{"formula": "SnSi₄C₃Ge₂", "sg": "P3m1", "xc": "DFT-r2SCAN", "cell volume per atom [Å³/atom]": 14.7}
{"formula": "Cr₂MoN₃", "sg": "P-62m", "case": "P-62m ordering, 50% unlike pairs", "xc": "DFT-PBEsol", "DOS near EF (about ±0.4 eV) [states/eV per atom]": 0.644}
{"formula": "ordered Na₀.₅Li₀.₅SbSe₂", "sg": "Pmm2", "case": "-1% [001] uniaxial strain", "xc": "DFT-r2SCAN", "calculated smallest direct gap [eV]": 0.378}
{"formula": "HfO₂", "sg": "Pa-3", "xc": "DFT-PBE", "remark": "doubtful", "nearest-neighbor distance averaged over all atoms [Å]": 2.121}
{"formula": "SrCoPt3As6", "sg": "C2/c", "xc": "DFT-PBE", "lattice constant a [Å]": 8.568, "cell parameter along the b axis [Å]": 8.314, "cell length c [Å]": 11.93, "β angle of the conventional unit cell [deg]": 90.90}
{"formula": "PdNiAgIn₂", "sg": "P3m1", "case": "+1.5% biaxial strain parallel to (0001)", "xc": "DFT-PBEsol", "lattice constant a [Å]": 4.418, "cell length c [Å]": 5.346, "density [g/cm³]": 9.235, "nearest-neighbor distance averaged over all atoms [Å]": 2.625, "shortest Pd–X distance (X in the first shell) [Å]": 2.657, "distance from palladium to the furthest atom in its first coordination sphere [Å]": 2.919}
{"formula": "WPI", "sg": "P-6m2", "xc": "rev-vdW-DF2", "density [g/cm³]": 9.289, "nearest-neighbor distance averaged over all atoms [Å]": 2.631, "lattice constant a [Å]": 3.375, "cell length c [Å]": 12.38, "average nearest-neighbor distance at the 3-coordinate P site [Å]": 2.448}
{"formula": "GaAl7N8", "sg": "Cm", "xc": "PBE0@PBE", "calculated smallest direct gap [eV]": 5.828}
{"formula": "LaFe₃Sn₂", "sg": "P6/mmm", "xc": "DFT-PBE", "total magnetic moment per atom [μ_B/atom]": 1.01}
{"formula": "sinoite (Si₂N₂O)", "case": "+1.5% shear, axes [001] and [100]", "xc": "PET-OMat-S (machine-learned potential)", "strain energy per atom [meV per atom]": 0.513, "stress in shear [GPa]": 0.894}
{"formula": "GeSb2Se2Te2", "case": "sheet, +3.6% biaxial strain in its plane", "xc": "DFT (LDA)", "remark": "doubtful", "E_vac − E_CBM [eV]": 6.13}
{"formula": "hcp Hf", "xc": "AM05", "cell volume per atom [Å³/atom]": 21.6, "experimental value": "volume = 22.35 Å³/atom (diffraction)"}
{"formula": "InAlO₃", "sg": "R3c", "xc": "DFT-PBE", "calculated smallest direct gap [eV]": 2.279}
{"formula": "W₃Ag", "sg": "P2/m", "case": "+0.5% biaxial strain parallel to (001)", "xc": "EAM (force field)", "strain energy per atom [meV per atom]": 1.132, "mean in-plane stress σ∥ (positive = tensile) [GPa]": 2.174}
{"formula": "Si₅C", "sg": "I-4m2", "xc": "DFT-r2SCAN", "DOS near EF (about ±0.2 eV) [states/eV per atom]": 0.033}
{"formula": "Sc2InGaO6", "sg": "R3", "case": "-1% biaxial strain in the (11-20) plane", "xc": "DFT-PBEsol", "remark": "doubtful", "harmonic mean of the directional hole effective masses [m0]": 1.877}